Compound; Space group; System; Functional; Remark; Calculated direct band gap [eV]; experiment
MgCd2ZnS4; Cm; -; HSE06@PBE; -; 2.714; -
CdZnSeTe; R3m; -; HSE06; -; 1.699; -
BAs (boron arsenide); P3m1; nanosheet, 4L; LDA; -; 0.549; bulk BAs (zinc blende, F-43m): smallest direct gap 4.12 eV (300 K, spectroscopic ellipsometry)
HfSnO4; P21/m; -; PBEsol; -; 2.869; -
Bi2Te3; R-3m; sheet, 2 layers; HSE06; -; 0.906; bulk Bi2Te3 (R-3m): smallest direct gap 0.18 eV
Sn3GeSi2; Imm2; (010) slab, 4.3-Å-thick slab passivated with hydrogen; PBE; -; 0.603; -
Sn2GeSi; R3m; -; HSEsol; -; 0.486; -
CdZnTe2; R3m; (11-20) slab, film thickness 4.5 Å; PBEsol+D3(BJ); -; 2.077; -
N-phase sodium niobate; -; (11-20) slab, film thickness 11.0 Å; PBE0@PBE; -; 5.203; bulk NaNbO3 (Pbcm): smallest direct gap 4.45 eV (295 K, spectroscopic ellipsometry)
chalcopyrite silver gallium selenide; -; (110) slab, film thickness 4.2 Å; HSE06; -; 3.330; bulk AgGaSe2 (I-42d): band gap 1.7 eV (optical absorption edge)
corundum-type In2O3; R-3c; (0001) surface, 7.3 Å film; HSE06@PBE; -; 3.007; bulk In2O3 (cubic, Ia-3): band gap 2.8 eV (direct)
HfSiC2; P3m1; -; HSE06@PBE; -; 1.668; -
Zn2SeTe; P3m1; -; PBEsol; -; 0.451; ZnSe0.5Te0.5 (alloy, F-43m): band gap 2.3 eV
ZrTiO4 (zirconium titanate); Pmc21; (110) slab, film thickness 3.6 Å; PBE; -; 3.651; bulk ZrTiO4 (alloy, Pbcn): band gap 3.65 eV (diffuse reflectance at room temperature)
TiWO5; Pmn21; (100) slab, film thickness 7.6 Å; PBEsol; -; 2.356; -
SnGeO4; Pmn21; (010) slab, film thickness 9.3 Å; HSE06@PBE; -; 3.003; -
HfTiO4 (hafnium titanate); I41md; (110) slab, film thickness 7.1 Å; HSE06; -; 4.308; -
HfZrS4; P21/m; (010) slab, film thickness 7.5 Å; HSE06; -; 2.058; -
Nb3N5; Cmcm; -; PBE; -; 1.061; -
ZnGeAs2; -; (110) film, about 8 Å thick, with Bi for the outermost As; HSE06; -; 1.167; -
Cd2ZnTe3; P3m1; -; HSE06@PBE; -; 1.319; -
LiAuO; I4/mmm; -; HSE06+D3(BJ)-ATM; -; 2.696; -
MgZnTe2; R3m; -; PBE0@PBE; -; 2.879; -
HfO2; P42/nmc; (100) surface, 8.9 Å film; r2SCAN; -; 3.802; bulk HfO2 (monoclinic, P21/c): smallest direct gap 5.61 eV (powder, 300 K, diffuse reflectance)
GeSb2Se2Te2; R3m; nanosheet, 1-layer slab; HSEsol; doubtful; 0.475; -
trirutile-type lithium hexafluorotitanate; -; (001) slab, film thickness 13.6 Å; r²SCAN+D3(BJ)-ATM; -; 5.168; -
Zr3Se2S4; P-1; -; PBE+D3(BJ); -; 1.038; -
InGaAlAs3; Imm2; (010) surface, 4.1 Å film; WC; -; 1.529; -
MgCdZn2S4; P3m1; -; HSE06@PBE; -; 2.605; -
zinc-blende SiGe; F-43m; (110) slab, 9.9-Å-thick slab passivated with hydrogen; HSE06; -; 1.822; -
In2GaP2As; Imm2; -; PBE+D3(BJ); doubtful: the gap is so narrow that the bands may be crossed or inverted; 0.138; -
In2GaAlP4; Cm; (010) slab, film thickness 8.0 Å; HSE06@PBE; -; 2.572; -